{"formula": "HfSnPt₂Se₈", "sg": "P2/m", "case": "-1.2% uniaxial strain parallel to [100]", "xc": "r2SCAN+D3(BJ)", "length of lattice vector a [Å]": 6.308, "length of lattice vector b [Å]": 3.768, "unit-cell edge length c [Å]": 11.89, "ρ [g/cm3]": 7.749, "mean nearest-neighbour distance [Å]": 2.554, "minimum distance from Se to its nearest neighbors [Å]": 2.516}
{"formula": "MgRh₂NiC", "sg": "P4/mmm", "xc": "vdW-DF-cx", "density of states within about 0.2 eV of the Fermi energy [states/eV per atom]": 0.273}
{"formula": "2H-ScCuO₂", "measured": "volume = 12.79 Å³/atom (250 K, diffraction)", "xc": "rigid-ion Morse (force field)", "atomic volume [Å³/atom]": 12.7}
{"formula": "Pt₅Au", "sg": "P6̄2m", "xc": "DFT-HSE06", "theoretical band-gap energy [eV]": 0.00}
{"formula": "TaTiRh₄Al₆", "sg": "I4/mmm", "xc": "optB88-vdW", "density of states within about 0.4 eV of the Fermi energy [states/eV per atom]": 0.366, "ΔH_mix relative to TiRh₂Al₃ (P4/mmm) and TaRh₂Al₃ (P4/mmm) [meV per atom]": -9.559}
{"formula": "CoNi₃Cu₂In₂", "sg": "Fmmm", "xc": "r2SCAN+rVV10", "net magnetic moment μ [μB/atom]": 0.18}
{"formula": "InGeSbTe₃", "sg": "P3m1", "case": "in the InGeGaTe₃ lattice", "xc": "DFT-PBEsol", "ρλ along the c-axis [10⁻¹⁶ Ω m²]": 87.69}
{"formula": "stannite Cu₂CdGeTe₄", "case": "at 1.5 gigapascals", "xc": "r2SCAN+rVV10", "theoretical minimum vertical band gap [eV]": 0.278}
{"formula": "LaAu2Si2", "sg": "I4/mmm", "xc": "HSEsol", "density of states within about 0.2 eV of the Fermi energy [states/eV per atom]": 0.204}
{"formula": "Fe₅Sn", "sg": "P3̄m1", "xc": "DFT-PBEsol", "density of states within about 0.2 eV of the Fermi energy [states/eV per atom]": 0.797, "spin polarization P close to the Fermi level [%]": -22.93, "largest local magnetic moment (spin contribution) [Bohr magnetons]": 2.472}
{"formula": "CoTeI", "sg": "Pmmn", "xc": "rVV10", "atomic volume [Å³/atom]": 27.0}
{"formula": "AlCl₃", "sg": "R3̄c", "measured": "AlCl3 (C2/m): formation enthalpy = -166.2 kcal/mol (298 K)", "xc": "DFT-PBEsol", "ΔH_f [eV/atom]": -1.47}
{"formula": "Ag₂BiSbSe₄", "sg": "P2/m", "xc": "rev-vdW-DF2", "min. optical phonon freq. at Γ (imag. as negative) [1/cm]": 35.58}
{"formula": "CaCd₄Se₄Te", "sg": "Cm", "xc": "optB88-vdW", "density of states within about 0.4 eV of the Fermi energy [states/eV per atom]": 0.294}
{"formula": "AgBiO₂", "sg": "C2/m", "xc": "DFT-PBEsol", "atomic volume [Å³/atom]": 18.0}
{"formula": "Ca2RhNiGe2", "sg": "P-4m2", "xc": "DFT-r2SCAN", "ρλ along the c-axis [10⁻¹⁶ Ω m²]": 21.91}
{"formula": "Pd4Mo", "sg": "R-3m", "xc": "DFT-PBEsol", "ρλ along the c-axis [10⁻¹⁶ Ω m²]": 14.81}
{"formula": "Mo₃SSe₅", "sg": "P3m1", "xc": "rVV10", "stiffness matrix element C44 [GPa]": 11.67, "polycrystalline Poisson's ratio ν (Hill average)": 0.259}
{"formula": "ZrTiSi", "sg": "I4/mmm", "case": "(001) plane strained biaxially by +1.2%", "xc": "DFT-r2SCAN", "length of lattice vector a [Å]": 3.824, "unit-cell edge length c [Å]": 14.66, "ρ [g/cm3]": 5.179, "mean nearest-neighbour distance [Å]": 2.731, "minimum distance from Zr to its nearest neighbors [Å]": 2.792, "largest Zr–ligand distance in the first coordination shell [Å]": 2.822}
{"formula": "La₄CuIn₃", "sg": "Pmm2", "xc": "DFT-PBEsol", "ΔH_f [eV/atom]": -0.34}
{"formula": "RhNi₂Co₃", "sg": "P4/mmm", "xc": "OFR2", "remark": "doubtful: it includes the strain energy of another functional's geometry", "ΔH_f [eV/atom]": 0.06}
{"formula": "NbRe₄", "sg": "I4/mmm", "xc": "DFT-r2SCAN", "theoretical band-gap energy [eV]": 0.00}
{"formula": "3R-NbSe₂", "xc": "BEEF-vdW", "min. optical phonon freq. at Γ (imag. as negative) [1/cm]": 123.8}
{"formula": "L10 FePt", "case": "+1% uniaxial strain parallel to [100]", "xc": "DFT-HSE06", "remark": "without LO-TO splitting", "top zone-centre optical mode [1/cm]": 239}
{"formula": "NbNi₂Si₂", "sg": "I4/mmm", "xc": "DFT-r2SCAN", "density of states within about 0.2 eV of the Fermi energy [states/eV per atom]": 0.544}
{"formula": "ZnGeO₃", "sg": "Amm2", "xc": "MACE-MPA-0 (machine-learned potential)", "min. optical phonon freq. at Γ (imag. as negative) [1/cm]": 62.34}
{"formula": "MgCdZnTe₃", "sg": "P2", "xc": "DFT-HSE06", "theoretical band-gap energy [eV]": 1.47}
{"formula": "HgZn3Te4", "sg": "Pmm2", "xc": "Stillinger-Weber (force field)", "Voigt–Reuss–Hill shear modulus [GPa]": 18.81, "E_Hill [GPa]": 50.18, "polycrystalline Poisson's ratio ν (Hill average)": 0.334, "polycrystalline longitudinal sound velocity [km s⁻¹]": 3.445, "polycrystalline transverse sound velocity [km s⁻¹]": 1.720, "Debye temperature from elastic constants [K]": 185.7}
{"formula": "MgHg5Se4Te2", "sg": "P3m1", "case": "-1% biaxial strain in the (0001) plane", "xc": "DFT-PBEsol", "atomic volume [Å³/atom]": 30.0}
{"formula": "CsRbLi₃I₅", "sg": "Cm", "xc": "DFT-PBEsol", "harmonic mean of the directional hole effective masses [m₀]": 0.882, "Voigt–Reuss–Hill shear modulus [GPa]": 6.14, "E_Hill [GPa]": 15.80, "highest zone-center phonon frequency of the computed cell [1/cm]": 311.9, "ΔH_mix relative to Cs₂Li₃I₅ (C2/m) and Rb₂Li₃I₅ (C2/m) [meV per atom]": 0.862, "polycrystalline Poisson's ratio ν (Hill average)": 0.286}
{"formula": "ZrAuAl", "sg": "P6₃/mmc", "case": "uniaxial ε_[112̄0] = +3%, ε_⊥ = 0", "xc": "HSEsol", "min. optical phonon freq. at Γ (imag. as negative) [1/cm]": -117.8}
{"formula": "delafossite AgInO₂", "case": "(112̄0) plane strained biaxially by +0.8%", "measured": "unstrained AgInO2 (3-layer polytype, R-3m): band gap = 2.05 eV (powder, diffuse reflectance)", "xc": "DFT-HSE06", "theoretical band-gap energy [eV]": 1.58}